Within r2SCAN+D4, molybdic oxide (MoO3) [No. 8] is found to have an electron density-of-states effective mass of 2.58 m_0, a smallest vertical gap to the next band up among states near the conduction band edge of 1.71 eV, an electron effective mass in the lightest direction of 0.54 m_0, a CB to CB+1 separation ΔE at the CBM k-point of 1.88 eV, a DOS effective mass md* for holes of 5.00 m_0 and a smallest separation ΔE_min to the next band for near-edge hole states of 0.76 eV.

Within r2SCAN, orthorhombic magnesium germanium nitride is found to have a ρ_calc of 4.42 g/cm³, a formation energy with respect to competing phases of -255 meV/atom and a cohesive energy of the solid of 4.53 eV/atom. Experimentally, MgGeN2 (Pna21) has a density of 4.41 g/cm³ (X-ray density, X-ray powder diffraction).

Rb2Ga2As2O7 [No. 164] was studied in HSE06, where its calculated smallest direct band-gap energy Eg,dir equals 5.59 eV, its ρ_calc equals 3.96 g/cm³ and its formation energy with respect to competing phases equals -42 meV/atom.

the calcium zinc nitride Ca2ZnN2 [No. 139] was studied in G0W0 with spin-orbit coupling, where its calculated VBM–CBM gap equals 1.88 eV. Experimentally, Ca2ZnN2 (I4/mmm) has a band gap of 1.6 eV (crystalline Ca2ZnN2, powder).

Pt7Cu2AgAlO2 [No. 160] was studied in r2SCAN+rVV10 (remark: the magnetic order is undecided), where its site magnetic moment (max.) equals 0.08 μB, its magnetic polarization J equals 0.01 T, its modulus of the electron spin polarization P(EF) equals 3 % and its energetic preference for ferromagnetism over the lowest-lying alternative ordering equals 0.0 meV per magnetic atom.

the scandium zirconium rhenium telluride Sc3Zr3ReTe2 [No. 189] was studied in r2SCAN, where its E_form equals -0.64 eV/atom.

NaPF6 [P63] was studied in r2SCAN+rVV10, where its ρ_calc equals 2.49 g/cm³, its formation energy with respect to competing phases equals 27 meV/atom and its cohesive energy of the solid equals 4.22 eV/atom. In experiments on NaPF6 (cubic, Fm-3m), the density is 2.505 g/cm³.

YAu2Sn [Fm-3m] was studied in PBE, where its net magnetic moment μ equals 0.00 μB/atom.

Zr3IrTe3 [P63/m] was studied in a learned potential, at 300 K with vibrations, on a structure that the potential relaxed and DFT didn't, where its volume at room temperature from a machine-learned potential including vibrational effects equals 28.81 Å³ per atom.

the sodium barium strontium nitride Na3BaSrN [No. 160] was studied in r2SCAN, where its atomic volume equals 35.6 Å³ per atom.

the ytterbium platinum germanide YbPtGe [No. 62] was studied in r2SCAN, harmonic, where its upper-to-lower edge frequency ratio of the lowest phonon band gap (r2SCAN, 1 if no gap) equals 1.09, its maximum phonon wavenumber at the r2SCAN level equals 214 cm-1, its r2SCAN-calculated lowest optical vibrational frequency at Γ (minus sign for imaginary modes) equals 67 cm-1, its Ge phonon band center from r2SCAN equals 164 cm-1, its RMS displacement of Ge along one axis at 298 K (r2SCAN) equals 0.083 angstrom and its RMS displacement of Ge along one axis at 0 K (r2SCAN) equals 0.0407 angstrom.

Within r2SCAN, Li2CuNbS4 [P-42m] is found to have a net magnetic moment μ of 0.00 μB/atom.

Within r2SCAN, SrTl3 [Pm-3m] is found to have a planar-surface αs of 15 %, a plasmonic quality factor −ε1/ε2 at 532 nm of 2.67, an optical reflectance for 532 nm light of 84 %, a visible light transmission (VLT) at 10 nm film thickness of 39 %, a reflectivity difference ΔR between polarisations at λ = 532 nm of 0 points and a median-to-maximum ratio of the plasma frequencies along the three principal axes of 1.

Within HSE06, RbTlBr2 [P4/mmm] is found to have a calculated VBM–CBM gap of 2.71 eV.

Within r2SCAN, ordered K0.25Li0.75I [No. 121] is found to have an atomic volume of 35.2 Å³ per atom.

Within r2SCAN, SrCuH [R-3m] is found to have a net magnetic moment μ of 0.00 μB/atom.

Within r2SCAN, lanthanum orthoniobate (LaNbO4) [No. 88] is found to have a maximum zone-center phonon frequency without the nonanalytic correction of 807 cm-1, a Raman shift of the strongest line from 120 to 400 cm⁻¹ of 305 cm-1, a dS/dΩ of the strongest Raman line within 120–400 cm⁻¹ of 257.5 10⁻⁹ per cm and steradian, a combined scattering efficiency of all Raman peaks from 120 to 400 cm⁻¹ (longitudinal optical phonons omitted) of 738.9 10⁻⁹ per cm and steradian and an area of the most intense Raman band in the 120–400 cm⁻¹ range as a percentage of the full-spectrum area of 21 %. In the lab, LaNbO4 (C2/c) shows a highest zone-centre phonon of 803 cm⁻¹ (at room temperature, by Raman spectroscopy, on a polycrystal).

the cesium barium iodide Cs4BaI6 [No. 12] was studied in r2SCAN+rVV10, where its frequency of the lowest-lying optical mode equals 23 cm-1 and its maximum vibrational wavenumber equals 114 cm-1.

Within r2SCAN, Ni2Pd2Be3Al intermetallic [No. 123] is found to have a ρ_calc of 7.46 g/cm³, a formation energy with respect to competing phases of 54 meV/atom, a cohesive energy of the solid of 4.61 eV/atom and a N(EF) of 0.37 per eV per atom.

barium zinc tungstate (Ba2ZnWO6) [No. 225] was studied in HSE06, where its high-frequency relative permittivity equals 4.31, its lowest optical phonon frequency at Γ equals 116 cm-1 and its highest zone-centre vibrational frequency including the LO shift equals 837 cm-1.

C4H3ON [No. 2] was studied in HSE06, where its calculated smallest direct band-gap energy Eg,dir equals 3.12 eV.

Within rev-vdW-DF2, ordered K0.25Na0.75H [No. 221] is found to have a ρ_calc of 1.42 g/cm³ and a formation energy with respect to competing phases of 47 meV/atom.

Within r2SCAN, CsAu4 [P-6m2] (element: Au) is found to have an average Au 4f7/2 screening shift of 0.22 eV.

YBr3Cl6 [No. 148] was studied in r2SCAN+rVV10, where its electric field gradient Vzz at the Br site equals 129.16 10²¹ V/m², its EFG asymmetry parameter η at Br equals 0.03, its NQR transition frequency ν(⁷⁹Br) equals 482.1 MHz and its ⁷⁹Br quadrupolar coupling constant CQ equals 964.1 MHz.